- C1 Si7 (space group R3m): DFT-r2SCAN cell volume per atom 17.7 Å^3/atom
- Cd3 Te7 Zn4 (space group R3m): DFT-r2SCAN formation enthalpy -0.54 eV per atom
- C6 Si5 Ti1 (space group R3): PET-OMAD-S (machine-learned potential) elastic stiffness coefficient c$_{44}$ 123.0 GPa, VRH Poisson's ratio 0.234, longitudinal wave velocity of the polycrystalline aggregate 10.55 km/s, aggregate shear-wave velocity V$_S$ 6.220 km/s, θ$_D$ from the mean sound velocity 928.8 K
- La1 Ni1 P2 Ru1 (space group I-4m2): DFT-HSE06 (remark: without LO-TO splitting) ω$_{max}$(Γ) 391 cm^-1
- Cs2InSb (space group Amm2): PET-MAD-S 1.6 (machine-learned potential) bulk elastic modulus 12 GPa
- Fe1 Nb2 V3 (space group R-3m): DFT-r2SCAN (remark: without LO-TO splitting) ω$_{max}$(Γ) 408 cm^-1
- magnesium orthogermanate (space group Imma), under an applied pressure of 8 GPa: DFT-r2SCAN lowest zone-centre optic mode frequency (negative when imaginary) 164.4 cm^-1, one-third of the trace of the high-frequency dielectric tensor 3.137, zero-frequency electronic refractive index (directional average) 1.771; vs measured: Mg2GeO4 (Fd-3m) at ambient pressure: refractive index = 1.769 (powder, at 589 nm, grain immersion in white light)
- TaTi3C4 (space group Pm-3m): r2SCAN+SOC cell volume per atom 10.4 Å^3/atom